When kotulskite (PdTe) (space group P63/mmc) is calculated with MACE-MPA-0 (machine-learned potential), the polycrystalline shear modulus in the Voigt-Reuss-Hill approximation is 15.78 GPa, the Hill-averaged Young's modulus is 44.68 GPa, the C11 is 114.2 GPa, the C12 is 85.69 GPa, the C13 is 71.33 GPa and the C33 is 108.3 GPa.
We ran DFT-r2SCAN on SiGeS4 (space group I-4) ((100)-plane biaxial strain: -2%) and found that its harmonic mean of the directional hole effective masses is 1.112 mₑ, its elastic strain energy is 4.710 meV per atom and its mean in-plane stress σ∥ (positive = tensile) is -1.582 GPa.
When Sn4S2OSe3Te2 (space group Pm) ((001)-plane biaxial strain: +2.4%) is calculated with r2SCAN+rVV10, the DOS within ~0.4 eV of EF is 0.181 states/eV per atom, the elastic strain energy is 9.660 meV per atom and the mean in-plane stress σ∥ (positive = tensile) is 2.552 GPa.
We ran DFT-PBEsol on NiTa2Ge2 (space group C2/m) and found that its DOS within ~0.2 eV of EF is 0.257 states/eV per atom.
We ran DFT-PBEsol on HfZrIr6B (space group F-43m) and found that its DOS within ~0.2 eV of EF is 0.378 states/eV per atom.
When GaSCl (space group R3m) (in the unit cell of AlSCl) is calculated with HSE06+D3, the C33 is 20.15 GPa, the C44 is 3.12 GPa and the VRH Poisson's ratio is 0.270.
We ran DFT-r2SCAN on In2Al4N3P3 (space group Cm) and found that its V/N is 16.5 Å³ per atom.
We ran DFT-HSE06 on Li2Ta2SeTe3 (space group P3m1) and found that its V/N is 21.1 Å³ per atom.
When NaCl-type SnSe ((111)-plane biaxial strain: +1.5%) is calculated with rMS-RPBEl, the elastic strain energy is 2.847 meV per atom and the mean in-plane stress σ∥ (positive = tensile) is 1.149 GPa.
We ran DFT-HSE06 on Ag2CoGeSe4 (space group Pmn2_1) (parallel spins) and found that its magnetic moment is 0.38 μ_B/atom.
Experiment gives AgAlS2 (I-42d) a volume of 20.80 Å³/atom (diffraction). We ran DFT-HSE06 on chalcopyrite AgAlS2 and found that its V/N is 21.3 Å³ per atom.
When Na2MgGeS4 (space group I-42m) is calculated with DFT-PBEsol, the V/N is 20.1 Å³ per atom.
We ran v2-sregTM on Er6In2N (space group Fm-3m) (in the unit cell of La6In2N) and found that its magnetic moment is 1.71 μ_B/atom.
When TiPtSe2Te2 (space group P3m1) is calculated with PBEsol+DMFT, the maximum PM-phase persistent d-shell moment is 0.131 μB, the maximum instantaneous local moment of a d shell is 1.505 μB and the quasiparticle mass renormalisation is 1.144.
We ran PET-OMat-S (machine-learned potential) on CdTiPt6 (space group P4/mmm) and found that its polycrystalline shear modulus in the Voigt-Reuss-Hill approximation is 76.25 GPa, its Hill-averaged Young's modulus is 203.1 GPa, its C11 is 274.1 GPa, its C12 is 165.4 GPa, its C13 is 163.3 GPa and its C33 is 275.2 GPa.
We ran DFT-r2SCAN on Pb7Si2C3 (space group P3m1) and found that its mass per unit volume is 9.047 g/cm^3, its mean NN distance is 2.462 Å, its a is 3.409 Å, its lattice parameter c is 28.14 Å and its average first-shell bond length around the Pb site is 2.973 Å.